lanthanum bismuth antimonide (La2BiSb) (P4/mmm) / DFT (PBEsol) / density: 7.355 g cm⁻³ / mean NN distance: 3.251 Å / average distance between Sb and its 6 nearest neighbours: 3.251 Å / average distance between Bi and its 6 nearest neighbours: 3.251 Å
B2 ScRu (Pm-3m), under biaxial strain of +1% in the (001) plane / DFT (PBEsol) (remark: doubtful: the k-mesh, or the interpolation on it, may be too coarse) / intrinsic resistivity at 300 K: 8.5 μΩ-cm
α-dilithium oxide, under biaxial strain of -1.2% in the (111) plane / DFT (PBEsol) / theoretical E_gap: 4.87 eV [expt.: unstrained Li2O (Fm-3m): optical gap 6.6 eV (optical absorption)]
rhombohedral KO3Nb (R3m) / HSE06@PBE / theoretical E_gap: 4.00 eV
LaRu2 (P6/mmm) / r2SCAN meta-GGA / (ρλ)_ab: 10.39 10⁻¹⁶ Ω m² / c-axis resistivity–mean free path product: 25.15 10⁻¹⁶ Ω m²
zinc-blende boron monophosphide (F-43m), +0.5% strain applied along the [111] axis / DFT (PBEsol) / theoretical smallest direct gap: 3.296 eV [expt.: BP (F-43m): smallest direct gap 4.25 eV (film, photo- and electroreflectance)]
carbon (R-3m), under an applied pressure of 1 GPa / rev-vdW-DF2 / cell volume per atom: 8.7 A^3/atom [expt.: C (Fd-3m) at ambient pressure: volume 5.67 Å³/atom (323 K, diffraction)]
cubic ruthenium ditelluride / PET-OMAD-S (machine-learned potential) (remark: without LO-TO splitting) / highest optical phonon frequency at Γ: 224 cm^-1 [expt.: highest zone-centre phonon 247 cm⁻¹ (single crystal, 80 K, far-infrared reflectance peak)]